Benchmark for C6H5BrN2O2 (Pna21)

### Volume
| source | value | notes |
|---|---|---|
| r2SCAN+rVV10 | 10.82 Å³/atom | calculated |
| expt. | 11.49 Å³/atom | 296 K, diffraction |